With r²SCAN, we obtain for Ga2Mg6Ni (space group #189) a B0 of 55 GPa.

Calculations on C8H9NSe (space group #2) (under biaxial strain of +1.5% in the (001) plane, other dimensions fixed) with HSE06+D3(BJ) yield a calculated VBM–CBM gap of 2.95 eV.

With DFT-LDA, we obtain for AsCaMgPSr (space group #36) (+3.6% equibiaxial strain in (100)) a calculated minimum direct energy gap of 1.008 eV.

With r2SCAN+rVV10, we obtain for C8Ge7Si (space group #160) (pressurized to 1.5 GPa) a length of lattice vector a of 2.967 Å, a lattice parameter c of 76.39 Å, a density ρ of 5.410 g/cc, an average nearest-neighbor distance of 1.907 Å, a minimum distance from Ge to its nearest neighbors of 1.877 Å and a first-shell Ge bond distance (max.) of 2.967 Å.

With GW (G₀W₀@r2SCAN), we obtain for coesite (silica) (+1.6% equibiaxial strain in (010)) a calculated minimum direct energy gap of 8.968 eV. When unstrained SiO2 (P42/mnm) is measured, the optical gap is 8.75 eV (single crystal, 290 K, optical absorption threshold).

Calculations on TaW2 (space group #194) with GGA-PBEsol yield a B0 of 269 GPa.

With TPSS, we obtain for 4H-germanium a reflectivity R(λ = 589 nm) of 49.34 %, a RI at 589 nm of 4.823, an Im(ñ) at 589 nm of 2.042, a RI at 193 nm of 0.796 and an Im(ñ) at 193 nm of 2.545. Measurements on Ge (Fd-3m) find a refractive index of 4.1 (at 2000 nm).

Calculations on Al3Cu3MoNb (space group #25) with r²SCAN yield a density of electronic states g(E) within roughly 0.2 eV on either side of the Fermi level of 0.528 states/eV per atom.

Calculations on FeGeMn4 (space group #65) with GGA-PBEsol (remark: doubtful; without LO-TO splitting) yield a highest optical phonon frequency at Γ of 303 1/cm.

Calculations on Al4CaCdGe2 (space group #166) with PET-OMat-S (machine-learned potential) yield an isotropic shear modulus μ (Hill approximation) of 18.23 GPa, a Hill Young's modulus EH of 48.67 GPa, an elastic stiffness constant C11 of 79.17 GPa, an elastic stiffness constant C12 of 36.43 GPa, an elastic stiffness constant C13 of 38.63 GPa and an elastic stiffness constant C33 of 59.80 GPa.

With optPBE-vdW, we obtain for Hf3NbO8 (space group #65) (+4.5% strain along [010], no Poisson relaxation) a density of electronic states g(E) within roughly 0.4 eV on either side of the Fermi level of 0.413 states/eV per atom.

Calculations on yttrium fluoroselenide (YSeF) (space group #194) with GGA-PBEsol yield a cell volume per atom of 20.9 Å³/atom. Experimentally, YSeF (Pnma) has a volume of 21.28 Å³/atom (diffraction).

Calculations on MnTiVO4 (space group Cm) (+1.6% biaxial strain in the (010) plane) with v2-sregTM yield a calculated VBM–CBM gap of 0.00 eV.

Calculations on Mn2CoMg (space group F-43m) with GGA-PBEsol (remark: not the ground state) yield a magnetic moment per atom of 1.77 μB per atom.

Calculations on CrP8W (space group #5) with r²SCAN yield a ΔEf of -0.28 eV atom⁻¹.

With PBEsol+DMFT, we obtain for copper(II) hexafluorotitanate (CuTiF6) (space group #87) a largest persistent d-electron local moment in the paramagnet of 0.961 μB and a largest equal-time local magnetic moment of any d shell of 0.987 μB.

With LDA+SOC, we obtain for AgAuCs2S2 (space group #187) (remark: without LO-TO splitting) a highest optical phonon frequency at Γ of 236 1/cm.

Calculations on Fe4ReV (space group #216) with LDA (VWN) yield a calculated VBM–CBM gap of 0.00 eV.

With PET-MAD-S 1.6 (machine-learned potential), we obtain for Au2Cu (space group Cmcm) a cell volume per atom of 15.8 Å³/atom.

Calculations on Be3S3SeSn (space group #25) with r²SCAN yield a cell volume per atom of 18.6 Å³/atom.

Calculations on SrSn4Se4S (space group Immm) with HSE yield a calculated minimum direct energy gap of 0.541 eV.

With r²SCAN, we obtain for Ru4Cu (space group I4/m) (+3.6% shear strain between [100] and [001]) a density of electronic states g(E) within roughly 0.2 eV on either side of the Fermi level of 1.193 states/eV per atom, an elastic strain energy of 9.125 meV per atom and a τ of 6.027 GPa.

With SevenNet-l3i5 (machine-learned potential), we obtain for LuCu2O4 (space group I41/a) (+2% uniaxial strain along [001], other dimensions held) an elastic strain energy of 4.631 meV per atom and a uniaxial tensile stress (negative in compression) of 6.755 GPa.

Calculations on Ba3Mg4Sr (space group #123) with r2SCAN+D3(BJ) (remark: doubtful: it includes the strain energy of another functional's geometry) yield a ΔEf of -0.04 eV atom⁻¹.